Simulation summary

Q: What does GW (G0W0@HSE06) give for InSr2SbO6 (C2/m)?
A: The calculated smallest direct gap is 4.367 eV.
Measurements on InSr2SbO6 (P21/c) find an optical gap of 4.0 eV (roughly, leaving aside a weak absorption at lower energies, at room temperature, by diffuse reflectance, on a powder).

Task: estimate the GGA-PBEsol result for ZnHgCdS3 (Cm).
Answer: electron effective mass 0.08 electron masses

Task: estimate the HSE result for SrAg2PbCl6 (R-3).
Answer: calculated band gap 4.6 eV

Task: estimate the r²SCAN result for Cu2BaO2 (I41/amd) (remark: without LO-TO splitting).
Answer: highest zone-center phonon 614 cm⁻¹

Task: estimate the GGA-PBEsol result for Y2La3Mg (P4/mmm) (-1.5% uniaxial strain parallel to [110]).
Answer: volume 32 Å³ per atom

Task: estimate the r²SCAN result for TaTiHf2N (P4/mmm).
Answer: calculated band gap 0.0 eV

Q: What does r²SCAN give for thallium indium sulfide (R3m)?
A: The electron effective mass is 0.30 electron masses.

Q: What does r²SCAN give for ordered W0.5Mo0.5S2 (R3m) (remark: doubtful: it includes the strain energy of another functional's geometry)?
A: The formation energy is -0.9 eV per atom.

Task: estimate the TPSSh result for Sr2SeTe (R3m) (remark: doubtful: it includes the strain energy of another functional's geometry).
Answer: energy relative to the R-3m structure 72.59 meV/atom

Q: What does GFN1-xTB (tight binding) give for ordered GaSb0.2As0.8 (I-4) (remark: without LO-TO splitting)?
A: The highest zone-center phonon is 222 cm⁻¹.

Task: estimate the r²SCAN+D3(BJ) result for Sn3TaS4Se4 (P3m1).
Answer: density of states within about 0.4 eV of the Fermi level 0.241 states/eV per atom

Q: What does GGA-PBEsol give for KInP2S6 (Imm2)?
A: The transverse speed of sound in a polycrystal is 1.648 km/s and the elastic Debye temperature is 189.5 K.

Task: estimate the HSE result for ruthenium diboride (Pmmn) (remark: without LO-TO splitting).
Answer: highest zone-center phonon 855 cm⁻¹

Task: estimate the GGA-PBEsol result for Y2SbO2 (I4/mmm) (in the Y2BiO2 lattice).
Answer: density of states within about 0.2 eV of the Fermi level 0.133 states/eV per atom

Q: What does r²SCAN give for Ga2LiNaSe4 (I-4)?
A: The lattice constant a is 6.267 Å, the lattice constant c is 10.26 Å, the density is 3.998 g/cm³ and the mean distance to the nearest neighbour is 2.487 Å.

Q: What does Stillinger-Weber (force field) give for ZnCd3S2Te2 (P3m1) (at 6 GPa) (remark: without LO-TO splitting)?
A: The highest zone-center phonon is 438 cm⁻¹.

Q: What does r²SCAN give for TiSrBaS4 (P21/m)?
A: The volume is 27 Å³ per atom.

Q: What does GGA-PBEsol give for InSn2Au3 (P-6m2)?
A: The formation energy is 0.0 eV per atom.

Q: What does rev-vdW-DF2 give for In3Cu3SeS5 (P31m)?
A: The calculated band gap is 0.0 eV.

Task: estimate the r²SCAN+D3(BJ) result for Sc2AsPSe8 (C2) (remark: without LO-TO splitting).
Answer: highest zone-center phonon 425 cm⁻¹

Task: estimate the GGA-PBEsol result for BaNaSF (P4/nmm).
Answer: formation energy -2.4 eV per atom

Q: What does r²SCAN give for Zr3PdZn2 (P4mm)?
A: The density of states within about 0.2 eV of the Fermi level is 0.678 states/eV per atom, the Drude plasma energy (mean over directions) is 3.029 eV, the Drude plasma energy (in the basal plane) is 3.377 eV, the Drude plasma energy (along c) is 2.172 eV, the resistivity times mean free path, ρλ (mean over directions) is 18.48 10⁻¹⁶ Ω m² and the resistivity times mean free path, ρλ (in the basal plane) is 14.70 10⁻¹⁶ Ω m².

Task: estimate the r²SCAN result for Al2Hg2MgBa (P-3m1).
Answer: lowest optical phonon at the zone centre (negative if imaginary) 35.49 cm⁻¹

Q: What does r²SCAN give for K4Br2IClF4 (Amm2)?
A: The electron effective mass is 1.25 electron masses.